Simulation summary

- Ti₂O₂F₃ (Cc): r2SCAN+U shifted to the HSE06 gap nb(589 nm) 2.04, refractive index at 589 nm at 38° to the c axis 2.17, index of refraction at 51° to the a-axis for a wavelength of 589 nm 2.91
- Sr₂Au₄ZnGa₃ (P4̄m2): r2SCAN mean Bader charge on strontium atoms 1.45 e, mean Bader charge on gold atoms -1.06 e, mean Bader charge on zinc atoms 0.30 e, mean Bader charge on gallium atoms 0.34 e
- nickel tungstate (C2/m): r2SCAN+U calculated direct band gap deformation potential ∂Eg,dir/∂ln V 0.77 eV, normalized volume derivative of the magnetic moment, (V/M)(dM/dV) -0.03, incompressibility K 146 GPa [experimental value: NiWO4 (monoclinic wolframite, P2/c): bulk modulus 137 GPa (powder, high-pressure synchrotron XRD)]
- PdCu₅Al₂ (Pbam): r2SCAN (ρλ)_max (worst transport axis) 9.50 ×10⁻¹⁶ Ω m²
- Cs2Mg2BiSb (P4mm): r2SCAN+rVV10 in-plane (ab) hole effective mass 0.40 mₑ, c-axis hole effective mass 3.0 mₑ
- Rb2PbI2F2 (I4/mmm): r2SCAN+rVV10 volume per atom 31 A^3/atom
- Pt₄GaSi (P4/mmm): r2SCAN number of electrons in occupied 5d states per Pt atom 9.0, occupied Pt 5d band centre relative to EF -3.97 eV, number of electrons in occupied 4s states per Ga atom 1.2, occupied Ga 4s band centre relative to EF -8.01 eV, number of electrons in occupied 4p states per Ga atom 2.3, occupied Ga 4p band centre relative to EF -4.74 eV
- Pd₃PtCu (P2₁/m): r2SCAN Fermi-level density of states g(EF) in the presence of SOC 1.22 per eV per atom